First-principles data

According to PET-MAD-S 1.6 (machine-learned potential), rhombohedral NaLiGeTeO₆ (space group R3) (-2% equibiaxial strain in (0001)) has a volume of 11 Å³/atom. At the MACE-MPA-0 (machine-learned potential) level, tetragonal BaMgNi₅P₂ (space group P4/mmm) shows a volume of 16 Å³/atom. At the DFT-PBEsol level, Cr8Ru (space group I4/mmm) (+1.5% biaxial strain in the (001) plane) shows a volume of 12 Å³/atom. At the hybrid DFT (HSE06) level, monoclinic Pt₁₀CuNi (space group P2/m) shows a volume of 15 Å³/atom. At the hybrid DFT (HSE06) level, wurtzite indium antimonide (space group P6₃mc) shows a volume of 35 Å³/atom. Experimentally, InSb (F-43m) has a volume of 33.98 Å³/atom (diffraction). According to DFT-PBEsol, orthorhombic Ba₂SnBi₂ (space group Cmc2₁) has a volume of 38 Å³/atom. At the AM05 level, hexagonal PuGaSn (space group P6/mmm) shows a volume of 22 Å³/atom. At the DFT (r2SCAN) level, monoclinic MgSn₃PbSe₅ (space group Cm) shows a volume of 27 Å³/atom. At the DFT (r2SCAN) level, TaC (space group P63/mmc) shows a volume of 13 Å³/atom. In the lab, TaC (Fm-3m) shows a volume of 11.04 Å³/atom (diffraction). At the DFT (r2SCAN) level, tetragonal MnFe₂In (space group P4/mmm) shows a volume of 15 Å³/atom. At the HSEsol level, tetragonal Mo₄IrRhCu₂ (space group P4/mmm) shows a volume of 14 Å³/atom. According to DFT-PBEsol, cubic silica (SiO₂) (space group Ia3̄d) (+0.75% equibiaxial strain in (111)) has a volume of 18 Å³/atom. Experiment gives unstrained SiO2 (P3221) a volume of 13.03 Å³/atom (diffraction). According to BLYP, cubic IrSn₂ (space group Fm3̄m) (+0.8% equibiaxial strain in (001)) has a volume of 24 Å³/atom. When unstrained IrSn2 (Fm-3m) is measured, the volume is 21.22 Å³/atom (diffraction). At the SevenNet-l3i5 (machine-learned potential) level, FeAl (space group Pm-3m) shows a volume of 12 Å³/atom. Measurements on it find a volume of 12.32 Å³/atom (diffraction). According to rev-vdW-DF2, orthorhombic NbW₂MoS₈ (space group Pmm2) has a volume of 18 Å³/atom. At the DFT (r2SCAN) level, cubic Ag₃SO₄F (space group P4̄3m) (-2.4% equibiaxial strain in (001)) shows a volume of 14 Å³/atom.